DFT results

TaMoN2 (P-3m1), neutral N vacancy (site 2 of 2), 32-atom cell, from the pure elements; PET-OMat-S (machine-learned potential); formation energy 2.35 eV
TiNbCN (R3m, #160), (11-20) facet, slab thickness = 9.3 Å; optB86b-vdW; density of states within about 0.2 eV of the Fermi energy 0.381 states/eV per atom
palladium, (110) facet, slab thickness = 21.9 Å; DFT (PBEsol); work function Φ 4.92 eV [observed: work function 5.13 eV ((110) face, Experiment quoted from Yagi et al.)]
WSeS (C2/m), sheet, 3 layers; HSE06@PBE; theoretical energy band gap 1.54 eV [observed: WSeS (P3m1): optical gap 1.84 eV (film, 1 layer, photoluminescence band centre)]
PdNi (Pmmn, #59); DFT (PBE); longitudinal sound velocity v_l (polycrystalline) 4.964 km s⁻¹; shear sound speed (polycrystalline) 2.396 km s⁻¹; elastic Debye temperature θ_D 338.5 K
YCuCoP₂ (I-4m2, #119); DFT (PBE); cell parameter a 3.865 Å; c lattice constant 9.686 Å; crystallographic density D_x 6.273 g/cc; mean distance to the closest neighbouring atom 2.434 Å; minimum interatomic distance 2.299 Å
ordered In₀.₇₅Ga₀.₂₅Se (Pm, #6), 2D sheet, 1-layer; PBE+D3(BJ); heat of formation -0.42 eV per atom
hcp Al (P63/mmc), (11-20) surface, 9.9 Å film; PET-OMat-S (machine-learned potential); surface energy γ 0.88 J/m² [observed: Al (fcc, Fm-3m): mean surface energy 1.169 J/m² (polycrystal, ultrasonic measurement)]
Li2Au5 (C2/m), (100) surface, 14.0 Å film; DFT (PBE) (remark: doubtful: it includes the strain energy of another functional's geometry); surface energy γ 0.70 J/m²
BaLi₂GeS₄ (I-42m, #121), neutral vacant barium site (Va_Ba), periodic cell with 32 atoms; r2SCAN meta-GGA; net magnetic moment of the simulation cell (spin only) 1.926 Bohr magnetons; highest spin magnetic moment among all atomic sites 0.122 Bohr magnetons
PtPdSi (I-4m2), (100) surface, 4.0 Å film; SevenNet-l3i5 (machine-learned potential) (remark: doubtful); surface energy γ 1.22 J/m²
β-lithium orthophosphate, lithium-site magnesium (Mg_Li) (site 1 of 2), substituted fraction x = 1/12; DFT (PBE); net magnetic moment of the simulation cell (spin only) 0.986 Bohr magnetons; highest spin magnetic moment among all atomic sites 0.091 Bohr magnetons